SnHgCu2Se3Te [Cm, #8] by PET-OMAD-S (machine-learned potential) => lowest optical phonon at the zone centre (negative if imaginary) 32.61 cm⁻¹
CuAgK2Te2 [P-6m2, #187] by PET-MAD-S 1.6+D3(BJ) (machine-learned potential) => lowest optical phonon at the zone centre (negative if imaginary) 43.21 cm⁻¹, mean lattice thermal conductivity at 300 K 0.910 W/(m K), lattice thermal conductivity across the c axis at 300 K 1.207 W/(m K), lattice thermal conductivity along the c axis at 300 K 0.315 W/(m K), mean lattice thermal conductivity at 300 K with a single isotope of each element 0.914 W/(m K)
Ir3Co2Ti3 [P-62m, #189] by DFT-PBEsol => lowest optical phonon at the zone centre (negative if imaginary) 86.62 cm⁻¹
strontium peroxide [Immm, #71] by DFT-HSE06 => lowest optical phonon at the zone centre (negative if imaginary) 185.2 cm⁻¹
Na2CsNbO4 [I-42m], -3% biaxial strain in the (001) plane, other dimensions held by BLYP+D3(BJ) => lowest optical phonon at the zone centre (negative if imaginary) 90.28 cm⁻¹, mean electronic relative permittivity 3.054, long-wavelength refractive index (mean over directions) 1.748, birefringence (extraordinary less ordinary index) 0.015
NaGdSe2 [R-3m] by DFT-HSE06 => lowest optical phonon at the zone centre (negative if imaginary) 105.5 cm⁻¹
fluorite-type Sn2Pt, biaxial ε∥ = +1.2%, (110) plane by DFT-r2SCAN => lowest optical phonon at the zone centre (negative if imaginary) 118.0 cm⁻¹
NiFe7 [R-3m, #166] by EAM (force field) => lowest optical phonon at the zone centre (negative if imaginary) 135.1 cm⁻¹
HfKF5 [Immm, #71] by SevenNet-0 (machine-learned potential) => lowest optical phonon at the zone centre (negative if imaginary) -27.27 cm⁻¹
CdAg2GeS4 [I-4, #82], biaxial ε∥ = +0.75%, (001) plane by DFT-r2SCAN => lowest optical phonon at the zone centre (negative if imaginary) 25.57 cm⁻¹
tellurium dioxide [C2, #5] by DFT-PBEsol => lowest optical phonon at the zone centre (negative if imaginary) 106.6 cm⁻¹
Zn2Y2Cu2As3P [Cm], -2% biaxial strain in the (001) plane by DFT-r2SCAN => lowest optical phonon at the zone centre (negative if imaginary) 70.35 cm⁻¹
SnAg2STe2 [Cmc2_1, #36] by DFT-PBEsol => lowest optical phonon at the zone centre (negative if imaginary) 24.72 cm⁻¹, mean lattice thermal conductivity at 300 K 0.922 W/(m K), mean lattice thermal conductivity at 300 K with a single isotope of each element 0.925 W/(m K)
Au3Pd [I4/mmm, #139] by N12 => lowest optical phonon at the zone centre (negative if imaginary) 91.25 cm⁻¹
FeSrF6 [R-3, #148] by DFT-r2SCAN => lowest optical phonon at the zone centre (negative if imaginary) -645.3 cm⁻¹
Al2Ru3W [P4/mmm, #123], (100) plane strained biaxially by +2%, remaining dimensions unchanged by PET-OMat-S (machine-learned potential) => lowest optical phonon at the zone centre (negative if imaginary) 91.83 cm⁻¹
SrS2 [I4/mcm], at 3 GPa by DFT-r2SCAN => lowest optical phonon at the zone centre (negative if imaginary) 82.61 cm⁻¹, mean lattice thermal conductivity at 300 K 6.539 W/(m K), lattice thermal conductivity across the c axis at 300 K 6.592 W/(m K), lattice thermal conductivity along the c axis at 300 K 6.434 W/(m K), mean lattice thermal conductivity at 300 K with a single isotope of each element 6.591 W/(m K)
Ba4P2O [Cmce, #64], biaxial ε∥ = +0.5%, (001) plane by DFT-PBEsol => lowest optical phonon at the zone centre (negative if imaginary) -46.40 cm⁻¹
Mg2Sb2S4BrCl [Cm, #8] by DFT-r2SCAN => lowest optical phonon at the zone centre (negative if imaginary) 46.35 cm⁻¹, mean electronic relative permittivity 6.071, long-wavelength refractive index (mean over directions) 2.464
ZnBiP [I212121] by DFT-r2SCAN => lowest optical phonon at the zone centre (negative if imaginary) 52.83 cm⁻¹
MnSc2O [R3m] by SevenNet-l3i5 (machine-learned potential) (remark: doubtful: it relaxed to a cell whose proportions differ from the given one's by over 8%) => lowest optical phonon at the zone centre (negative if imaginary) 105.6 cm⁻¹
NiFe3Ti8 [P422, #89], at the lattice parameters of Zr8Fe3Ni by DFT-r2SCAN => lowest optical phonon at the zone centre (negative if imaginary) 38.51 cm⁻¹
GaTi3C2 MAX phase by PET-MAD-S 1.6 (machine-learned potential) => lowest optical phonon at the zone centre (negative if imaginary) 78.73 cm⁻¹
OsCa2O6 [P-3, #147], at the lattice parameters of Sr2OsO6 by DFT-r2SCAN => lowest optical phonon at the zone centre (negative if imaginary) 84.85 cm⁻¹, mean electronic relative permittivity 6.573, long-wavelength refractive index (mean over directions) 2.564
In3Pd2 [P-3m1, #164], uniaxial [0001] strain of +2.4%, laterally clamped by DFT-r2SCAN => lowest optical phonon at the zone centre (negative if imaginary) 87.92 cm⁻¹
α-cristobalite germanium dioxide by DFT-PBEsol => lowest optical phonon at the zone centre (negative if imaginary) 69.55 cm⁻¹, mean electronic relative permittivity 2.986, long-wavelength refractive index (mean over directions) 1.728, birefringence (extraordinary less ordinary index) -0.007 [expt.: GeO2 (P42/mnm): electronic permittivity 4.4 (along c); GeO2 (amorphous): refractive index 1.603 (at 656 nm); GeO2 (hexagonal, P3121): size of the birefringence 0.04]
Ni3Sb [Pm-3m, #221] by HISS => lowest optical phonon at the zone centre (negative if imaginary) 157.3 cm⁻¹
Cd2Zn3Se4Te [Imm2], on the lattice of Mg2Zn3Se4Te by DFT-r2SCAN => lowest optical phonon at the zone centre (negative if imaginary) 29.40 cm⁻¹
ZrAlGa2 [P4/mmm] by DFT-r2SCAN => lowest optical phonon at the zone centre (negative if imaginary) 117.7 cm⁻¹
lead bromide [Fm-3m, #225] by DFT-r2SCAN => lowest optical phonon at the zone centre (negative if imaginary) 45.98 cm⁻¹
La2PdZnAs2O2 [P-4m2] by MACE-MPA-0 (machine-learned potential) => lowest optical phonon at the zone centre (negative if imaginary) 56.85 cm⁻¹
Pd5Si [R32, #155] by DFT-HSE06 => lowest optical phonon at the zone centre (negative if imaginary) -61.39 cm⁻¹